DFT results

Calculations on BiGd4SbN4 (P4/mmm) (on the lattice of Gd4BiSbO4) with HSE06 yield a theoretical energy band gap of 0.00 eV.

Calculations on RaCaScSbO6 (F-43m) with WC yield a theoretical energy band gap of 3.66 eV.

Calculations on C28H18N2O2 (P21/c) (at 6 GPa) with MN15 yield a theoretical energy band gap of 2.04 eV. In the lab, C28H18N2O2 (P21/c) shows an optical gap of 1.7 eV (film, UV-vis absorption edge).

With HSE06, we obtain for MnCo2B4 (Immm) (spins up-down-up-down) a theoretical energy band gap of 0.00 eV.

Calculations on Sn3Zr2S2Se8 (P3m1) with LC-ωPBE yield a theoretical energy band gap of 5.79 eV.

With HSE06, we obtain for HgCu2GeSeTe3 (Cm) (+1.2% biaxial strain in the (001) plane) (remark: doubtful) a theoretical energy band gap of 0.28 eV.

Calculations on Al2AgNi6 (Fmmm) with HSE06 (remark: doubtful: it relaxed to a cell whose proportions differ from the given one's by over 8%) yield a theoretical energy band gap of 0.00 eV.

Calculations on Mo3Se4Te2 (P-6m2) with rSCAN yield a theoretical energy band gap of 0.63 eV.

With PBEsol+DMFT, we obtain for Cr6Zr7 (R-3m) a theoretical energy band gap of 0.00 eV.

Calculations on RhScSi (Pnma) with r2SCAN yield a theoretical energy band gap of 0.00 eV.

Calculations on TlMnOSe (P4/nmm) with BEEF-vdW yield a theoretical energy band gap of 0.00 eV.

Calculations on In3CuAu3Pd2 (P-62m) (at 5 GPa) with PBEsol+SOC yield a theoretical energy band gap of 0.00 eV.

With HSE06, we obtain for LiNa2SbSe4 (I-4) a theoretical energy band gap of 2.63 eV.

Calculations on AgY5Se8 (I-4) with HSE06 yield a theoretical energy band gap of 2.37 eV.

Calculations on Na2SiMoN4 (I-4) (on the lattice of Na2GeMoN4) with DD-RSH-CAM yield a theoretical energy band gap of 4.12 eV.

Calculations on Zn4Cd3S5Se2 (R3m) (on the lattice of Mg3Zn4S5Se2) with HSE06 yield a theoretical energy band gap of 1.82 eV.

With HSE06, we obtain for CaIn2Ge (Fm-3m) a theoretical energy band gap of 0.00 eV.

Calculations on MoIrSi (P-62m) with PBEsol yield a theoretical energy band gap of 0.00 eV.

With HSE06, we obtain for LiBSe2 (I-42d) (-0.5% uniaxial strain along [001]) a theoretical energy band gap of 2.82 eV.

With HSE06, we obtain for InScB2N4 (P3m1) a theoretical energy band gap of 2.39 eV.

With HSEsol+SOC, we obtain for Ba2NiAg3Si2 (P3m1) (at 4 GPa) a theoretical energy band gap of 0.00 eV.

Calculations on Co4Fe5Si3 (Imm2) with PBEsol+DMFT yield a theoretical energy band gap of 0.00 eV.

Calculations on Ni6Rh3V2Ta (C2/m) with HISS yield a theoretical energy band gap of 0.00 eV.

Calculations on Pt3RuY2Si4 (P-4m2) with r2SCAN+rVV10 yield a theoretical energy band gap of 0.00 eV.